We ran r2SCAN+rVV10 on C₄P₂F₁₂ in P1̄ and found that its incompressibility is 12 GPa.

We ran PBEsol+DMFT at 600 K with a fixed double counting, paramagnetic on ZrTiSi2 in Pmn21 (double counting: fixed, bands: pbesol, kelvin: 600) and found that its calculated paramagnetic-phase band gap from dynamical mean-field theory is 0.0 eV, its ratio of the DMFT effective mass to the band mass is 1.09, its DMFT Sommerfeld coefficient per mole of formula units is 2.9 mJ/(mol K²), its largest long-lived local moment of the paramagnet along a single axis from dynamical mean-field theory is 0.05 Bohr magnetons and its largest instantaneous local magnetic moment along one axis from DMFT is 1.64 Bohr magnetons.

When Sr2(O2)F2 in C2/m is calculated with DFT-r2SCAN, the calculated band gap Eg is 3.93 eV.

When Ca₂Cu₂Si in C2/c is calculated with DFT-r2SCAN, the formation energy from the elements is -0.33 eV atom⁻¹.

We ran DFT-r2SCAN on tetragonal perovskite PbVO₃ and found that its magnetic moment is 0.00 μ_B/atom.

We ran DFT-r2SCAN on NbNi3 in Pmmn and found that its formation energy from the elements is -0.28 eV atom⁻¹. Experiment gives it a formation enthalpy of -130 kJ/mol (give or take 0.049, by calorimetry).

When BaDyCuTe₃ in Cmcm is calculated with DFT-HSE06, the formation energy from the elements is -1.49 eV atom⁻¹.

We ran DFT-r2SCAN on BaCa₂Ti₂O₇ in I4/mmm and found that its incompressibility is 160 GPa.

When Ca₃AsCl₃ in Pm3̄m is calculated with DFT-r2SCAN, the magnetic moment is 0.00 μ_B/atom.

We ran DFT-r2SCAN on CsBa₂Al₂F₁₁ in I4/mmm and found that its magnetic moment is 0.00 μ_B/atom.

We ran DFT-r2SCAN on Na₃(BH₄)₂ in R3̄m (remark: the crystal is unstable) and found that its H₂ release energy is 0.66 eV per molecule.

When Sc₂ZnS in Cmcm is calculated with the RPA on formation and cohesion (on r2SCAN's orbitals), the atomisation energy per atom within the random phase approximation (RPA) is 4.11 eV atom⁻¹ and the RPA-calculated E_form is -1.18 eV atom⁻¹.

When L10 MnGa is calculated with PBEsol+DMFT at 600 K with a fixed double counting, the smaller of the magnetic-ion shares of the valence and conduction band edge states in DMFT, taken as 0 when no gap exists or a wide band sets it is 0.00 %.

When ordered Ba₀.₅Sr₀.₅CaSiO₄ in P3̄ is calculated with DFT-r2SCAN, the calculated band gap Eg is 4.93 eV.

When BaAl4Se7 in Pc is calculated with G₀W₀@r2SCAN, the calculated smallest vertical QP gap minus fundamental QP gap (G₀W₀ without e–h interaction) is 0.00 eV.

We ran DFT-r2SCAN on a (130) slab of Nb₃N₂ in Immm and found that its electron work function is 3.11 eV.

When Mg2SnF6 in P-31m is calculated with DFT-r2SCAN, the modulus of elasticity in shear is 29 GPa and the Young's modulus (Y) is 77 GPa.

When a (010) slab of MnFe₃Al in P2₁/c is calculated with DFT-r2SCAN, the surface energy γ is 2.01 J/m2.

We ran spin-polarised G₀W₀@HSE06 on ScTiO₃ in R3̄ and found that its energy of the lowest unoccupied d state relative to the CBM (G0W0 on HSE06) is 0.00 eV.

We ran DFT-r2SCAN on 1T-ZrS₂ in P3̄m1 and found that its formation energy from the elements is -1.79 eV atom⁻¹. Experimentally, it has a formation enthalpy of -577.4 kJ/mol, or -1.995 eV/atom (hexagonal, 298 K).

We ran DFT-r2SCAN on gamma-Li₂BeSiO₄ and found that its magnetic moment is 0.00 μ_B/atom.

When ScRhGe in P6̄2m is calculated with r2SCAN+rVV10, the modulus of elasticity in shear is 81 GPa and the Young's modulus (Y) is 208 GPa.

When Sr₃Ni₄In₄ in I4̄3m is calculated with r2SCAN+DMFT at 600 K with a fixed double counting, paramagnetic, the calculated paramagnetic-phase band gap from dynamical mean-field theory is 0.0 eV, the ratio of the DMFT effective mass to the band mass is 1.21, the DMFT Sommerfeld coefficient per mole of formula units is 15.5 mJ/(mol K²), the largest instantaneous local magnetic moment along one axis from DMFT is 0.98 Bohr magnetons and the largest long-lived local moment of the paramagnet along a single axis from dynamical mean-field theory is 0.06 Bohr magnetons.

When LuMn2Ga2C in P4/mmm is calculated with DFT-r2SCAN, the volume per atom is 14.7 Å³/atom.

We ran r2SCAN+rVV10 on CaSbO₂I in Cmcm and found that its incompressibility is 52 GPa.

When Ti3WMo2B4 in Amm2 is calculated with DFT-r2SCAN, the modulus of elasticity in shear is 189 GPa and the Young's modulus (Y) is 455 GPa.

We ran DFT-r2SCAN on Ge₅Te₆ in R3̄m and found that its volume per atom is 27.8 Å³/atom.

We ran DFT-r2SCAN on Sc₂Mn₃Cu₉As₇ in P6̄ (remark: the magnetic order is undecided) and found that its maximum local moment m_max is 4.10 Bohr magnetons, its saturation magnetic polarisation Js is 0.00 T, its absolute spin polarisation at the Fermi level is 0.00 % and its E(lowest non-FM order) − E(FM) is -120 meV per magnetic atom.

When the (011) surface of POClF2 in Pnma is calculated with r2SCAN+rVV10, the surface energy γ is 0.11 J/m2.

We ran DFT-r2SCAN on Mg2Ru2O7 in I4122 and found that its volume per atom is 11.1 Å³/atom.

When Ca₅Re₂N₆ in C2/c is calculated with DFT-r2SCAN, the volume per atom is 15.6 Å³/atom.

When CuZn₂AlS₄ in I4̄2m is calculated with DFT-r2SCAN, the volumetric mass density is 3.83 g/cm^3, the formation energy ΔEcp relative to the most competing phases is 1 meV/atom and the cohesion energy is 3.76 eV atom⁻¹.